compound & space group & system & method & remark & highest zone-center phonon [cm⁻¹] & experiment \\
\hline
Al$_4$AsSe$_3$ & I4/mmm, #139 & with the lattice vectors of Al$_4$AsS$_3$ & DFT (PBEsol) & without LO-TO splitting & 299 & - \\
m-hafnium oxide & - & [100], [010] shear strain component = +3% & DFT (PBEsol) & without LO-TO splitting & 762 & unstrained HfO2 (monoclinic, P21/c): highest zone-centre phonon = 774 cm⁻¹ (highest Raman-active mode, Raman spectroscopy) \\
Ag$_2$CdSnS$_4$ & Pm, #6 & - & DFT (PBEsol) & without LO-TO splitting & 339 & - \\
zinc hexafluorotitanate (ZnTiF$_6$) & Fm-3m, #225 & - & DFT (r2SCAN) & without LO-TO splitting & 682 & - \\
Zr$_2$S & P-3m1, #164 & - & HSE12s & without LO-TO splitting & 375 & - \\
4H-silicon carbide & - & - & PET-OMat-S (machine-learned potential) & without LO-TO splitting & 902 & SiC (3-layer polytype, F-43m): highest zone-centre phonon = 795 cm⁻¹ (Raman) \\
CdHgZn$_4$Se$_6$ & P3m1, #156 & - & hybrid DFT (HSE06) & without LO-TO splitting & 236 & - \\
CsCl-type CoSi & Pm-3m & - & DFT (PBEsol) & without LO-TO splitting & 283 & CoSi (B20 cubic, P213): highest zone-centre phonon = 423.4 cm⁻¹ (single crystal, 40 K, inelastic neutron scattering) \\
LuRhAu$_2$ & P4/mmm, #123 & with the lattice vectors of ScRhAu$_2$ & hybrid DFT (HSE06) & without LO-TO splitting & 185 & - \\
RbY$_2$CsS$_4$ & P-6m2, #187 & - & PET-OMAD-S (machine-learned potential) & without LO-TO splitting & 306 & - \\
MgLa$_2$TiO$_6$ & R-3, #148 & - & DFT (r2SCAN) & without LO-TO splitting & 729 & MgLa2TiO6 (P21/c): highest zone-centre phonon = 722.2 cm⁻¹ (powder, Raman) \\
Cs2MgPbTe4 & I-42m & - & PET-OMat-S (machine-learned potential) & without LO-TO splitting & 226 & - \\
GaAl$_2$P$_2$As & I-4m2, #119 & - & GFN1-xTB (tight binding) & without LO-TO splitting & 400 & - \\
V$_3$B$_4$ & Immm, #71 & uniaxial strain ε = +1% along [100] & PET-OMat-S (machine-learned potential) & without LO-TO splitting & 883 & - \\
palladium selenite (PdSeO$_3$) & P2$_1$/m, #11 & under biaxial strain of -0.8% in the (001) plane & r2SCAN+rVV10 & without LO-TO splitting & 777 & - \\
HfSn$_2$S$_4$Se$_2$ & Cm, #8 & under biaxial strain of -2.4% in the (001) plane & rVV10 & without LO-TO splitting & 320 & - \\
ScInS$_3$ & Cmc2$_1$, #36 & - & HSE06+D3(BJ) & without LO-TO splitting & 389 & - \\
SrCaNb$_2$B$_8$ & Immm, #71 & - & DFT (r2SCAN) & without LO-TO splitting & 778 & - \\
Fe$_2$Ni$_2$Tl & R-3m, #166 & - & SevenNet-0 (machine-learned potential) & without LO-TO splitting & 213 & - \\
CsFeF$_6$ & R-3m, #166 & - & hybrid DFT (HSE06) & without LO-TO splitting & 686 & - \\
Y$_2$AgGe & Amm2, #38 & - & PET-OMAD-S (machine-learned potential) & without LO-TO splitting & 189 & - \\
La$_2$Ag$_3$Si & Pmm2, #25 & - & DFT (r2SCAN) & doubtful: it relaxed to a cell whose proportions differ from the given one's by over 8%; without LO-TO splitting & 286 & - \\
Y$_2$PdTe & R3m, #160 & - & PET-OMat-S (machine-learned potential) & without LO-TO splitting & 172 & - \\
Li$_2$TlAsBr$_6$ & R-3, #148 & - & MACE-MPA-0 (machine-learned potential) & without LO-TO splitting & 282 & - \\
ZnSnS$_3$ & R-3, #148 & - & DFT-LDA & without LO-TO splitting & 366 & - \\
MgHg4STe4 & I-4m2 & - & PET-OMat-S (machine-learned potential) & without LO-TO splitting & 258 & - \\
CaZn$_2$In & P4/mmm, #123 & - & DFT (PBEsol) & without LO-TO splitting & 214 & - \\
H$_4$NF-III & - & - & SevenNet-0 (machine-learned potential) & without LO-TO splitting & 3015 & H4NF (P63mc): highest zone-centre phonon = 2876 cm⁻¹ (powder, Raman spectroscopy) \\
beta-Ti$_3$Au & - & - & EAM (force field) & without LO-TO splitting & 371 & - \\
cubic silicon nitride & - & uniaxial strain ε = +4.5% along [111] & DFT (PBEsol) & without LO-TO splitting & 914 & unstrained Si3N4 (P63/m): highest zone-centre phonon = 1047 cm⁻¹ (Raman) \\
AgCu$_8$ & I4/mmm, #139 & under biaxial strain of +2.4% in the (001) plane & DFT (r2SCAN) & without LO-TO splitting & 249 & - \\
MgGa2As2O7 & R32 & - & DFT (PBEsol) & without LO-TO splitting & 907 & - \\